When Cd4Cu2S5O (C2/m) (at 10 GPa) is calculated with MACE-MPA-0 (machine-learned potential), the cell volume per atom is 17 Å^3/atom. When Si7C (Pm) is calculated with DFT (PBEsol), the cell volume per atom is 17 Å^3/atom. We ran AM05 on LiLuO2 (I4_1/amd) (+1.5% biaxial strain in the (110) plane) and found that its cell volume per atom is 12 Å^3/atom. When Cs2NaInF6 double perovskite is calculated with B1WC, the cell volume per atom is 17 Å^3/atom. In the lab, it shows a volume of 17.65 Å³/atom (diffraction). When CO2 (P4_2/mnm) (at 1.5 GPa) is calculated with rVV10, the cell volume per atom is 13 Å^3/atom. As measured, CO2 (Pa-3) at ambient pressure has a volume of 14.82 Å³/atom (150 K, diffraction). We ran r2SCAN meta-GGA on MgPb3S4 (R-3m) and found that its cell volume per atom is 24 Å^3/atom. We ran r2SCAN meta-GGA on Hf2Si (I4/mcm) (+3% uniaxial strain along [100]) and found that its cell volume per atom is 19 Å^3/atom. When CaCrF6 (R-3) is calculated with DFT (PBEsol) (remark: doubtful: two programs disagree under PBEsol), the cell volume per atom is 16 Å^3/atom. In experiments on it, the volume is 14.54 Å³/atom (diffraction). When Se (C2/c) is calculated with rev-vdW-DF2, the cell volume per atom is 30 Å^3/atom. As measured, Se (P21/c) has a volume of 29.81 Å³/atom (299 K, diffraction). We ran r2SCAN meta-GGA on LiAgCu4Ga2S8 (Amm2) and found that its cell volume per atom is 19 Å^3/atom. When Rb2LiCdF6 (Fm-3m) (-1% biaxial strain in the (001) plane) is calculated with r2SCAN meta-GGA, the cell volume per atom is 15 Å^3/atom. We ran DFT (PBEsol) on Al3In3Sb4As2 (P3m1) and found that its cell volume per atom is 30 Å^3/atom. We ran CHGNet 0.3.0 (machine-learned potential) on Hf12Te3S (P1) (+1.2% biaxial strain in the (001) plane) and found that its cell volume per atom is 22 Å^3/atom. When IrCu2Al4 (Cmmm) (at 1.5 GPa) is calculated with r2SCAN meta-GGA, the cell volume per atom is 14 Å^3/atom. We ran vdW-DF-C09 on Rh5RuAl6 (Cmmm) and found that its cell volume per atom is 13 Å^3/atom. When TiMoGe (Pnma) (at 7.5 GPa) is calculated with PET-OMAD-S (machine-learned potential), the cell volume per atom is 15 Å^3/atom. We ran r2SCAN meta-GGA on CuAg5Sn2 (Pm) (-0.5% uniaxial strain along [001]) and found that its cell volume per atom is 18 Å^3/atom. When LaY2Sc3O9 (Cm) is calculated with MACE-MPA-0 (machine-learned potential), the cell volume per atom is 13 Å^3/atom. When Mo2W2S5Te3 (P3m1) is calculated with rVV10, the cell volume per atom is 21 Å^3/atom. We ran r2SCAN meta-GGA on Pt4S (P-42_1c) (at 5 GPa) and found that its cell volume per atom is 15 Å^3/atom. We ran DFT (PBEsol) on Mg2Zn4Se5S (P1) and found that its cell volume per atom is 23 Å^3/atom. When CaPdSn6 (P4/mmm) is calculated with WC, the cell volume per atom is 27 Å^3/atom. We ran EAM (force field) on Pt2NiCu2Al5 (Cm) (remark: doubtful: it relaxed to a cell whose proportions differ from the given one's by over 8%) and found that its cell volume per atom is 15 Å^3/atom. When HfZr2S2Te3Se (P1) (Cm order with 31% unlike pairs) is calculated with rVV10, the cell volume per atom is 29 Å^3/atom. We ran MACE-MPA-0 (machine-learned potential) on V7Fe (I4/mmm) and found that its cell volume per atom is 13 Å^3/atom. We ran SevenNet-0 (machine-learned potential) on YRuPO (P4/nmm) (-0.5% biaxial strain in the (001) plane) and found that its cell volume per atom is 16 Å^3/atom. When SiO2 (I4_1/amd) (started as anatase) is calculated with r2SCAN meta-GGA, the cell volume per atom is 9 Å^3/atom. When SiO2 (P3221) is measured, the volume is 12.57 Å³/atom (diffraction). When Ta2TiSiC4 (P3m1) (P3m1 order with 20% unlike pairs) is calculated with MACE-MPA-0 (machine-learned potential), the cell volume per atom is 13 Å^3/atom. When Cu2B2SSe3 (Pc) is calculated with MACE-MPA-0+D3(BJ) (machine-learned potential), the cell volume per atom is 16 Å^3/atom. We ran r²SCAN+D3(BJ) on NbW3S4Se4 (P-6m2) (-3% biaxial strain in the (0001) plane) and found that its cell volume per atom is 19 Å^3/atom. When MoSe2 (P-6m2) (at 1 GPa) is calculated with r²SCAN+rVV10, the cell volume per atom is 21 Å^3/atom. When Co2Ni2AlSn (Pmc21) is calculated with DFT (PBEsol), the cell volume per atom is 12 Å^3/atom.